Simulation summary

PBE predicts that monoclinic SnGeSiO$_6$ (space group #3) has a formation energy of -1.81 eV per atom.
PBEsol gives hexagonal NiLa$_2$Si$_3$ (space group #187) a density of states within about 0.2 eV of the Fermi level of 0.802 states/eV per atom.
WC predicts that rhombohedral Sb (remark: doubtful) has a density of states within about 0.2 eV of the Fermi level of 0.085 states/eV per atom.
PBE gives CuO (space group P42/mmc) (+3% biaxial strain in the (001) plane) a lattice constant a of 3.032 Å, a lattice constant c of 5.059 Å, a density of 5.679 g/cm³, a mean distance to the nearest neighbour of 1.974 Å, a shortest distance from O to its first shell of neighbours of 1.974 Å and a longest distance from O to its first shell of neighbours of 1.974 Å. Experimentally, unstrained CuO (monoclinic, C2/c) has a density of 6.4 g/cm³ (298 K).
PBEsol gives tetragonal Al$_2$LuYO$_6$ (space group #121) a formation energy of -3.52 eV per atom.
LDA gives trigonal TiSSe (space group #156) (lattice fixed to that of HfSSe) (remark: doubtful: the gap is so narrow that the bands may be crossed or inverted) a calculated smallest direct gap of 0.159 eV.
MACE-MPA-0 (machine-learned potential) gives Ir3Co5Si8 (space group Cm) a volume of 12.8 Å³ per atom.
PBE predicts that orthorhombic Hf$_2$BiKO$_6$ (space group #38) (remark: doubtful) has a mean electron effective mass of 1.11 electron masses.
revTPSS predicts that orthorhombic Al$_5$NbTi$_2$ (space group #25) has a density of states within about 0.2 eV of the Fermi level of 0.469 states/eV per atom.
PBEsol gives monoclinic Ga$_2$AsP (space group #8) (under uniaxial strain of +2% in the [001] direction) a lattice constant a of 6.748 Å, a lattice constant b of 11.69 Å, a lattice constant c of 6.570 Å, a density of 4.718 g/cm³, a mean distance to the nearest neighbour of 2.381 Å and a shortest distance from P to its first shell of neighbours of 2.349 Å.
SevenNet-l3i5 (machine-learned potential) predicts that MoReS6 (space group P4/m) has a formation energy of -0.06 eV per atom.
PBE predicts that LaIn2N3 (space group P-3m1) has a density of 7.674 g/cm³, a mean distance to the nearest neighbour of 2.441 Å, a lattice constant a of 3.522 Å, a lattice constant c of 8.269 Å and a mean distance from the La site to its 6 nearest neighbours of 2.521 Å.
PET-OMAD-S (machine-learned potential) predicts that Ga7AlP3As5 (space group Cm) (+3% uniaxial strain along [001]) has an energy relative to the unstrained cell of 6.313 meV/atom and a uniaxial stress, positive in tension of 3.117 GPa.
PBE predicts that orthorhombic Ni$_2$GeSi (space group #31) (under uniaxial strain of +1.5% in the [001] direction) has a density of states within about 0.2 eV of the Fermi level of 0.307 states/eV per atom.
HSE06 predicts that an atomically thin sheet of SnZnBr$_6$ (biaxially strained in plane by +2%) has a calculated band gap of 3.19 eV.
Stillinger-Weber (force field) predicts that trigonal HgZn$_5$Se$_6$ (space group #156) has an elastic constant C44 of 22.01 GPa.
PBE predicts that w-BN (+3% (0001) biaxial strain, out-of-plane dimension fixed) has an energy relative to the unstrained cell of 32.43 meV/atom and a mean in-plane stress, positive in tension of 27.47 GPa.
PBE+U gives a sheet of MnBi2Te4 (+0.8% biaxial strain in its plane) a largest spin moment on one atom of 4.505 μB.
PBE gives Fe7Co (space group Pmmm) (remark: doubtful) a volume of 10.8 Å³ per atom.
PW91 predicts that rhombohedral TiBaO$_3$ (under uniaxial strain of -4.5% in the [0001] direction) has an energy relative to the unstrained cell of 20.13 meV/atom and a uniaxial stress, positive in tension of -10.97 GPa.
PBE gives cubic In$_4$SbAs$_3$ (space group #215) a volume of 31.3 Å³ per atom.
PBEsol predicts that trigonal Ta$_2$NiBa$_3$O$_9$ (space group #164) has a volume of 13.3 Å³ per atom. Experiment gives it a volume of 13.53 Å³/atom (diffraction).
r2SCAN predicts that clinopyroxene MgGeO$_3$ (space group #15) (under uniaxial strain of +3.6% in the [001] direction) has a calculated band gap of 3.18 eV. In experiments on unstrained MgGeO3 (Pbca), the optical gap is 5.68 eV (polycrystal, 295 K, diffuse reflectance).
PBE gives monoclinic SnSiGe$_2$ (space group #8) a volume of 25.8 Å³ per atom.
PBE predicts that orthorhombic PtTiSi$_2$ (space group #31) (-3% (100) biaxial strain, out-of-plane dimension fixed) has a calculated band gap of 0.00 eV.
PBEsol gives an atomically thin sheet of W$_2$Se$_3$S (remark: doubtful) an electron affinity of 3.42 eV.
PBEsol gives orthorhombic Nb$_2$CSi (space group #59) (external pressure of 16 GPa) a density of states within about 0.2 eV of the Fermi level of 0.522 states/eV per atom.
HSE06@PBE predicts that rhombohedral Ba$_3$AsPO$_8$ (space group #160) (under uniaxial strain of +4.5% in the [0001] direction) has a calculated smallest direct gap of 6.398 eV.
PBEsol predicts that hexagonal GaAs (space group #194) has a density of states at the Fermi level of 0.406 states/eV per atom.
SCAN gives PtAgCuAl (space group Pmmm) (+1% biaxial strain in the (001) plane) a calculated band gap of 0.00 eV.
PBEsol predicts that Fe4Co3Ni (space group P4/mmm) has a formation energy of 0.00 eV per atom.
r2SCAN gives trigonal PbGe$_2$C (space group #156) a density of states within about 0.2 eV of the Fermi level of 0.418 states/eV per atom and a mean Fermi velocity of 6.069 10⁵ m/s.